First-principles data

| crystal | space group | system | experiment | method | result |
|---|---|---|---|---|---|
| Ta2WPtSi4 | Pm | - | - | GGA-PBE | cell length a 4.746 Å; cell length b 4.190 Å; cell parameter along the c axis 6.199 Å; theoretical density 11.64 g cm⁻³; mean nearest-neighbour (NN) spacing 2.507 Å; conventional-cell β 99.08 ° |
| Ga2Al13SiAs16 | Fmm2 | - | - | GGA-PBEsol | cell length a 16.05 Å; cell length b 16.07 Å; cell parameter along the c axis 11.26 Å |
| TiSiC<sub>2</sub> | P3m1, no. 156 | - | - | GGA-PBE | cell length a 3.210 Å; cell parameter along the c axis 21.20 Å |
| L12 PtNi3 | Pm-3m | Zn substituting for Pt, 1 in 8 | - | GGA-PBE | cell length a 3.644 Å; mean dopant–neighbour distance over the 12 closest atoms 2.562 Å; change in average atomic volume -0.716 % |
| HfZr<sub>2</sub>CN<sub>2</sub> | P3m1, no. 156 | point defect P<sub>N</sub> (next to 3 Hf and 3 Zr), 25% P | - | GGA-PBE | cell length a 3.325 Å; cell parameter along the c axis 8.319 Å; mean dopant–neighbour distance over the 6 closest atoms 2.626 Å; change in average atomic volume 7.939 % |
| K2TaBiO6 | Fm-3m | F substituting for O, 1 in 18 | - | GGA-PBE | cell length a 8.335 Å; mean dopant–neighbour distance over the 2 closest atoms 2.213 Å; change in average atomic volume 3.094 % |
| In<sub>2</sub>AlAsSb<sub>2</sub> | P3m1, no. 156 | - | - | GGA-PBE | cell length a 4.479 Å; cell parameter along the c axis 11.04 Å; theoretical density 4.978 g cm⁻³; mean nearest-neighbour (NN) spacing 2.720 Å; minimum interatomic distance 2.666 Å |
| Pb₃SSeTe | P3m1, #156 | Al_Pb (next to 3 S and 3 Te), 1 in 12 | - | r²SCAN | cell length a 4.405 Å; cell parameter along the c axis 10.67 Å; mean dopant–neighbour distance over the 6 closest atoms 2.866 Å; change in average atomic volume -1.016 % |
| WMoO6 | P4mm | - | - | GGA-PBE | cell length a 5.331 Å; cell parameter along the c axis 4.066 Å; theoretical density 5.401 g cm⁻³; mean nearest-neighbour (NN) spacing 1.821 Å; mean W–neighbor distance (5 nearest neighbors) 1.883 Å |
| kotulskite (palladium monotelluride) | - | point defect In<sub>Pd</sub>, 1 in 16 | - | r²SCAN | cell length a 4.229 Å; cell parameter along the c axis 5.744 Å; mean dopant–neighbour distance over the 8 closest atoms 2.946 Å; change in average atomic volume 2.271 % |
| Mn3Ir | P63/mmc | - | Mn3Ir (L12 (AuCu3 type), Pm-3m): density 11070 kg/m³, or 11.07 g/cm³ | GGA-PBEsol | cell length a 5.115 Å; cell parameter along the c axis 4.005 Å; theoretical density 13.07 g cm⁻³; mean nearest-neighbour (NN) spacing 2.445 Å; minimum interatomic distance 2.413 Å |
| Mg2LaNi | Cmcm | - | a = 4.227, b = 10.303, c = 8.36 Å (diffraction, on the paper's own axes) | r²SCAN | cell length a 4.291 Å; cell length b 10.09 Å; cell parameter along the c axis 8.209 Å |